Simulation summary

crystal & space group & case & functional & remark & bulk modulus B_0 [GPa] & measured \\
\hline
WP & P-6m2, No. 187 & - & optB88-vdW & - & 230 & - \\
ordered In0.5Ga0.5As & P3m1, No. 156 & - & PET-MAD-S 1.6 (machine-learned potential) & - & 58 & - \\
AlIn5N6 & P3m1, No. 156 & - & GFN1-xTB (tight binding) & - & 79 & - \\
Ni8AuFe3 & Pmmm, No. 47 & - & EAM (force field) & - & 149 & - \\
LaNaAsI & P4/mmm, No. 123 & - & PBE+D3 & - & 44 & - \\
ZrSiTe & P4/nmm, No. 129 & - & DFT (r2SCAN) & doubtful: it relaxed to a cell whose proportions differ from the given one's by over 8% & 44 & bulk modulus 40.9 GPa (single crystal, high-pressure single-crystal X-ray diffraction) \\
zinc-blende InP & F-43m & - & GFN1-xTB (tight binding) & - & 68 & bulk modulus 72.9 GPa \\
Ni2PtCo & Pmmm, No. 47 & - & SevenNet-0 (machine-learned potential) & - & 243 & - \\
Zr3TaC4 & R-3m & - & PET-OMat-S (machine-learned potential) & - & 238 & - \\
NbZr2Ba3O9 & P4/mmm, No. 123 & - & SevenNet-0 (machine-learned potential) & - & 152 & - \\
Sn2CaPbO6 & P4/mmm, No. 123 & - & MACE-MPA-0 (machine-learned potential) & - & 149 & - \\
orthorhombic PtSi & Pnma, No. 62 & - & DFT-PBE & - & 174 & - \\
AlGaAsSb & R3m, No. 160 & - & PET-OMAD-S+D3(BJ) (machine-learned potential) & - & 62 & - \\
ZnGeN2 & P3m1 & on the lattice of ZnSnN2 & PET-OMat-S (machine-learned potential) & - & 60 & - \\
In2GaP3 & Imm2 & - & DFT-PBEsol & - & 72 & - \\
Co7Mn & P4/mmm, No. 123 & - & MEAM (force field) & - & 193 & - \\